## NiPtAl3 [P-3m1, No. 164]
r²SCAN results
enthalpy of formation: -0.79 eV/atom

## PdClF [P21/c, No. 14]
r²SCAN results
enthalpy of formation: -0.98 eV/atom

## Ni2Al2Si [P3m1, No. 156]
GGA-PBEsol results
enthalpy of formation: -0.62 eV/atom

## Al2ReO3(CN)3 [R3, No. 146]
GGA-PBEsol results
enthalpy of formation: -0.64 eV/atom

## B1 LiCl
HSE results
enthalpy of formation: -1.95 eV/atom
measured: formation enthalpy -408.5 kJ/mol (compiled standard enthalpy)

## half-Heusler DyNiSb
GGA-PBE results
enthalpy of formation: -0.91 eV/atom

## BeHF [Cmcm, No. 63]
r2SCAN+rVV10 results
enthalpy of formation: -1.73 eV/atom

## Lu3IrAl3Si2 [P-62m, No. 189]
GGA-PBE results
enthalpy of formation: -0.85 eV/atom

## Li4Ti3O8 [F222, No. 22]
r²SCAN results
enthalpy of formation: -2.92 eV/atom

## CaO [Pm-3m, No. 221]
r²SCAN results
enthalpy of formation: -2.74 eV/atom
measured: CaO (Fm-3m): formation enthalpy -152 kcal/mol, or -3.3 eV/atom (heat of oxidation per mole of metal)

## SiO2 [F-43m, No. 216]
GGA-PBE results
enthalpy of formation: -2.68 eV/atom
measured: SiO2 (P3121): formation enthalpy -910.9 kJ/mol (298 K, Kubaschewski thermochemical tables)

## PtCd [P4/mmm, No. 123]
r²SCAN results
enthalpy of formation: -0.40 eV/atom

## PdSe6Br2 [P-1, No. 2]
optB86b-vdW results
enthalpy of formation: -0.12 eV/atom

## VSiB [I41/amd, No. 141]
r²SCAN results
enthalpy of formation: -0.60 eV/atom

## Fe3Co3Pt2 [P-6m2, No. 187]
r²SCAN results
enthalpy of formation: -0.12 eV/atom

## EuFe2As2 [I4/mmm, No. 139]
GGA-PBE results
enthalpy of formation: -0.59 eV/atom

## Sc4CuIn3 [Im-3m]
GGA-PBE results
enthalpy of formation: -0.36 eV/atom

## LiPd2F5 [I41/amd, No. 141]
r²SCAN results
enthalpy of formation: -1.76 eV/atom

## W8B2C7 [R-3m, No. 166]
r²SCAN results
enthalpy of formation: -0.19 eV/atom

## AgHgMnI5 [P21, No. 4]
r2SCAN+rVV10 results
enthalpy of formation: -0.42 eV/atom

## ordered W0.5Mo0.5Cl3 [R3, No. 146]
r2SCAN+U+rVV10 results
enthalpy of formation: -1.20 eV/atom

## KAg2MoF6 [R-3, No. 148]
r2SCAN+U results
enthalpy of formation: -2.20 eV/atom

## HfFeSi [Pnma, No. 62]
r²SCAN results
enthalpy of formation: -0.69 eV/atom

## BaPtSi3 [I4mm]
r²SCAN results
enthalpy of formation: -0.64 eV/atom

## CsPbLaF6 [Cmcm]
GGA-PBE results
enthalpy of formation: -3.23 eV/atom

## NaYPt2As2 [P63/mmc], no spin
r²SCAN results
enthalpy of formation: -0.95 eV/atom

## ScZrBr4F2 [Cmmm, No. 65]
r2SCAN+rVV10 results
enthalpy of formation: -2.53 eV/atom

## Na2Co3I8 [R-3m, No. 166]
r2SCAN+U results
enthalpy of formation: -0.61 eV/atom

## honeycomb-ordered Na3Ni2SbO6
GGA-PBE results
enthalpy of formation: -1.32 eV/atom

## SiBPO6 [P1, No. 1]
GGA-PBE results
enthalpy of formation: -2.39 eV/atom

## LiCaAs [Pnma, No. 62]
r2SCAN+rVV10 results
enthalpy of formation: -1.05 eV/atom

## ordered In0.5Al0.5SiO3 [Fmm2, No. 42]
r²SCAN results
enthalpy of formation: -2.75 eV/atom